Computed values

r2SCAN run on VRh (No. 10), +2% biaxial strain in the (001) plane, other dimensions held finished: lowest q = 0 optical phonon frequency ν_opt (minus sign if imaginary) = 112.7 cm⁻¹
MGGAC run on GaAl₅PAs₅ (No. 156) finished: calculated smallest valence-to-conduction band gap at the same k-point = 2.565 eV
PET-OMAD-S (machine-learned potential) run on NbRuMo₂ (No. 216) finished: Hill shear modulus = 86.68 GPa, Young's modulus (Voigt–Reuss–Hill average) = 233.0 GPa, C11 = 369.1 GPa, C12 = 188.6 GPa, C44 = 84.38 GPa, isotropic Poisson ratio (VRH) = 0.344
PET-OMAD-S (machine-learned potential) run on D019 Ni₃Sn, +0.8% biaxial strain in the (0001) plane (remark: without LO-TO splitting) finished: maximum zone-center phonon frequency (no LO-TO splitting) = 273 cm⁻¹
PBEsol run on Pt₂CuAl (No. 47) finished: resistivity ρ at 300 K = 5 μΩ-cm
r²SCAN+D3(BJ) run on Cd₆PtAg (No. 38) finished: density of states N(E) averaged over approximately EF ± 0.2 eV = 0.295 states/eV per atom
AM05 run on CaVZnF₆ (No. 149), +3.6% biaxial strain in the (0001) plane finished: cell volume per atom = 14 Å3/atom
MACE-MPA-0 (machine-learned potential) run on Ga₃BN₂P₂ (No. 115) finished: B0 = 93 GPa
PBEsol run on ordered Mg₀.₇₅Zn₀.₂₅O (No. 25), +3% biaxial strain in the (001) plane (remark: without LO-TO splitting) finished: maximum zone-center phonon frequency (no LO-TO splitting) = 542 cm⁻¹
r2SCAN run on Ca₄Bi₆O₁₃ (No. 38), at 20 GPa finished: lowest q = 0 optical phonon frequency ν_opt (minus sign if imaginary) = 59.16 cm⁻¹
HSE06 run on MgPb₂Zn₂Se₅ (No. 119) finished: cell volume per atom = 30 Å3/atom
PBEsol+SOC run on Fe₂Co (No. 164) finished: net magnetic moment μ = 2.3 Bohr magnetons per atom
r2SCAN run on Sr₂AgAuO₄ (No. 12) (remark: doubtful) finished: relative permittivity εr (electronic contribution, averaged over directions) = 8.184, n_avg (long-wavelength limit, mean over directions) = 2.861
r2SCAN run on CuAu-type copper indium sulfide finished: formation energy from the elements = -0.6 eV per atom; vs experimental value: CuInS2 (I-42d): formation enthalpy -222 kJ/mol (give or take 0.034, from 902 to 1,110 K, by Knudsen-cell mass spectrometry)
HSE06 run on Zr₂CN (No. 156), on the lattice of Ti2CN finished: density of states N(E) averaged over approximately EF ± 0.4 eV = 0.163 states/eV per atom
r2SCAN run on HgMoN₂ (No. 186) finished: density of states N(E) averaged over approximately EF ± 0.2 eV = 0.211 states/eV per atom
TM run on Bi₂MoO₆ (No. 121) finished: cell volume per atom = 16 Å3/atom; vs experimental value: Bi2MoO6 (Pca21): volume 13.62 Å³/atom (diffraction)
optB88-vdW run on NaInTe₂ (No. 122) finished: calculated band gap Eg = 1.2 eV
WC run on Mg₂PbS₃ (No. 164) finished: electron effective mass = 0.37 mₑ
r2SCAN run on ScCd3AlO6 (R3m) finished: hole effective mass mh* harmonically averaged over directions = 3.602 mₑ
r2SCAN run on TiTaRu₄Al₂ (No. 123) finished: density of states N(E) averaged over approximately EF ± 0.2 eV = 0.605 states/eV per atom
PBEsol run on ordered Mg₀.₄Cd₀.₆S (No. 160), at 0.5 GPa finished: static relative permittivity = 8
HSE12s+SOC run on PdPbF₆ (No. 148), -1% biaxial strain in the (0001) plane (remark: doubtful: it relaxed to a cell whose proportions differ from the given one's by over 8%) finished: lowest q = 0 optical phonon frequency ν_opt (minus sign if imaginary) = 42.22 cm⁻¹
r2SCAN run on C15 NbCr2 (Fd-3m) finished: cell volume per atom = 14 Å3/atom; vs experimental value: volume 14.13 Å³/atom (diffraction)